DFT results

HSE predicts that a freestanding sheet of Sn4Se4TeS3 (same cell size and shape as Zr4Se4TeS3) has a computed band gap of 1.29 eV. r²SCAN gives trigonal V2CN (#164) (ferromagnetically ordered) a net moment of 0.31 μB per atom. PET-MAD-S 1.6 (machine-learned potential) gives rhombohedral ZrSiC2 (#160) (remark: doubtful: the cell is unstable against strain in DFT) a shear modulus (Hill average) of 60.80 GPa, a Young's modulus (Hill average) of 161.5 GPa, an elastic constant C11 of 273.8 GPa, an elastic constant C12 of 74.77 GPa, an elastic constant C13 of 95.65 GPa and an elastic constant C33 of 346.1 GPa. GGA-PBEsol gives trigonal In6P2As3Sb (#156) (biaxial ε∥ = +2%, (0001) plane) a density of states within about 0.4 eV of the Fermi level of 0.470 states/eV per atom, an energy relative to the unstrained cell of 5.798 meV/atom and a mean in-plane stress, positive in tension of 1.792 GPa. r²SCAN gives trigonal Ba3Si6N2O12 (#147) (uniaxial strain ∥ [1-100]: +2%, transverse dimensions constant) an energy relative to the unstrained cell of 2.604 meV/atom and a uniaxial stress, positive in tension of 3.352 GPa. PBE+D3 predicts that AlGaSb2 (P4/mmm) has a density of states within about 0.2 eV of the Fermi level of 0.557 states/eV per atom and a mean Fermi velocity of 8.460 10⁵ m/s. PET-MAD-S 1.6 (machine-learned potential) predicts that Ba2ZnH6 (I4/mmm) has a volume of 13.6 Å³ per atom. PET-OMAD-S (machine-learned potential) predicts that cubic AgCu2Al (#216) has a volume of 13.4 Å³ per atom. GGA-PBEsol predicts that B4PAsSb2 (Cm) has a density of 5.411 g/cm³, a mean distance to the nearest neighbour of 2.066 Å, a lattice constant a of 11.55 Å, a lattice constant b of 3.487 Å, a lattice constant c of 6.074 Å and a β of the conventional cell of 99.88 °. GLLB-SC gives YIn2N3 (C2/c) (-1.5% biaxial strain in the (001) plane) a computed band gap of 1.98 eV. PBE+D3(BJ) predicts that trigonal WMo3S4Se4 (#156) has a computed smallest direct gap of 1.028 eV. Measurements on unstrained MoO3 (orthorhombic alpha, Pnma) find a highest zone-centre phonon of 994 cm⁻¹ (powder, micro-Raman). r²SCAN+rVV10 predicts that MoO3-II (P21/m) (-0.8% uniaxial strain along [010]) (remark: without LO-TO splitting) has a top optical phonon of 1049 cm⁻¹. PET-OMAD-S (machine-learned potential) predicts that cubic BiSn (#225) (under uniaxial strain of -1% in the [110] direction) has a volume of 30.6 Å³ per atom. When FeCo (Pm-3m) is measured, the ordered moment is 2.9 μB (for Fe). SCAN predicts that alpha′-FeCo has a density of states within about 0.2 eV of the Fermi level of 0.371 states/eV per atom, a mean Fermi velocity of 6.313 10⁵ m/s, a spin polarisation near the Fermi level of -30.45 % and a largest spin moment on one atom of 3.010 μB. PET-MAD-S 1.6 (machine-learned potential) gives monoclinic Pb3Si3Sb8 (#6) (remark: without LO-TO splitting) a top optical phonon of 375 cm⁻¹. In the lab, AlCu (C2/m) shows a volume of 14.03 Å³/atom (diffraction). GGA-PBEsol predicts that AlCu (Pm-3m) has a volume of 13.1 Å³ per atom.